crystal & symmetry & case & functional & remark & result & measured \\
\hline
Ta2NbGe6 & C222 & (010) in-plane biaxial strain of +3% & PET-OMat-S (machine-learned potential) & - & strain-induced change in total energy 28.28 meV per atom; mean biaxial stress (tension positive) 8.791 GPa & - \\
Ruddlesden–Popper Sr4Ti3O10 & - & +1.6% [100] uniaxial strain & PBEsol & - & strain-induced change in total energy 2.375 meV per atom; stress along the uniaxial loading direction (positive for tension) 3.917 GPa & - \\
wurtzite GaSb & P63mc & (10-10) in-plane biaxial strain of +2% & PBEsol+D3(BJ) & - & lowest zone-center optical phonon frequency (negative if imaginary) 36.95 1/cm & - \\
Pb2SbVO6 & Pmm2 & - & HSE06 & - & calculated bandgap 0.00 eV & - \\
Co & Fm-3m & - & PBE & - & near-Fermi-level density of states (DOS, window half-width ≈ 0.2 eV) 1.145 states/eV per atom; average Fermi velocity 3.829 10⁵ m/s; spin polarisation near the Fermi level -73.81 %; polycrystalline shear modulus in the Voigt-Reuss-Hill approximation 100.7 GPa; modulus of elasticity (Hill average) 262.8 GPa; elastic tensor component C11 302.4 GPa & Young's modulus = 199.7 GPa (β (fcc), 298 K), C11 = 225 GPa (298 K); Co (P63/mmc): shear modulus = 80 GPa (298 K) \\
InGa2As2Sb & P3m1 & - & PBE & doubtful & near-Fermi-level density of states (DOS, window half-width ≈ 0.2 eV) 0.020 states/eV per atom & - \\
TlInI2 & P4/mmm & - & MACE-MPA-0 (machine-learned potential) & - & enthalpy of formation -0.67 eV per atom & - \\
Cd3SSeTe & Cm & - & PBE & doubtful & harmonic average of the effective mass of holes over crystal directions 0.152 m_0 & - \\
ordered MgS0.5Se0.5 & P-4m2 & -1% [110] uniaxial strain & PBE0@PBE & - & calculated bandgap 4.47 eV & - \\
K4TiSe4 & P-43m & - & LDA & without LO-TO splitting & highest-frequency Γ mode without LO–TO splitting 345 1/cm & - \\
L12 Fe3Pt & - & (001) in-plane biaxial strain of -1% & r²SCAN & - & calculated bandgap 0.00 eV & - \\
ordered Hf0.5Zr0.5O2 & P-4m2 & - & PBE & doubtful & static dielectric constant ε0 137.8 & Hf0.5Zr0.5O2 (alloy, mixed orthorhombic/tetragonal): static permittivity = 36 (298 K, 10 nm ALD film, oxygen-rich (10 s ozone dose), 1 kHz, zero bias, small-signal capacitance) \\
ordered SrTi0.5Hf0.5O3 & Amm2 & +2% biaxial strain parallel to (001), zero out-of-plane strain & PBE & - & strain-induced change in total energy 10.85 meV per atom; mean biaxial stress (tension positive) 6.493 GPa & - \\
AlTaO4 & P-4m2 & external pressure of 3 GPa & PBEsol & - & lattice parameter a 3.374 Å; unit-cell edge length c 5.069 Å; mass per unit volume 7.823 g/cc; ⟨dNN⟩ 1.906 Å; shortest O–neighbor distance in the first coordination shell 1.905 Å; longest O–neighbour distance in the first coordination sphere 1.908 Å & AlTaO4 (alumotantite, Pbcn) at ambient pressure: density = 7.47 g/cm³ \\
TiSiC2 & P63mc & - & PBEsol & - & calculated bandgap 0.98 eV & - \\
Nb2MoRu9 & P4/mmm & at 2 GPa & r²SCAN & - & relative change in volume ΔV/V0 -0.664 % & - \\